First-principles data

Sc4GeTe4(110) (C2/m), d_slab = 15.1 Å by HSE06 → electron affinity 4.2 eV
BiTaO4 (P-1), Zr substituting for Bi (site 2 of 2), 1 in 4 by r2SCAN → computed maximum bandgap in the neighbourhood of the Fermi energy 3.549 eV, computed ε(lowest unoccupied) − ε(highest occupied) 0.000 eV [observed: undoped BiTaO4 (P-1): band gap 3.06 eV (powder, UV-vis diffuse reflectance)]
In7N3P3As (Cm), Zn substituting for In (site 3 of 7), 1 in 14 by r2SCAN → ΔE_sub 0.4 eV
Rh2YB2C(100) (I4/mmm), d_slab = 3.7 Å by rev-vdW-DF2 → work function φ 4.4 eV